* ErSF (P4/nmm, #129): r²SCAN electronic permittivity by r2SCAN 5.33
* CuCd2GaTe4 (I-42m): r²SCAN electronic permittivity by r2SCAN 9.54
* B3 aluminum arsenide: r²SCAN electronic permittivity by r2SCAN 8.18; vs experimental value: electronic permittivity 8.16
* MgCd2Se3 (Cmc21, #36): r²SCAN electronic permittivity by r2SCAN 5.48
* SrSn3Se4 (R-3m): r²SCAN electronic permittivity by r2SCAN 14.69
* LuZn3N3 (P63/mmc, #194): r²SCAN electronic permittivity by r2SCAN 7.60
* orthorhombic barium orthosilicate (Pnma, #62): r²SCAN electronic permittivity by r2SCAN 3.35
* CaSbF5 (Cc): r²SCAN electronic permittivity by r2SCAN 2.35